Crystal  Space group  Theory  Remark  Theoretical E_g^dir [eV]  experimental value
orthorhombic Nd₄O₄Se₃  Amm2, orthorhombic  HSE06  4f levels left out  2.26  optical gap 1.9 eV (roughly, at an unstated temperature, by diffuse reflectance)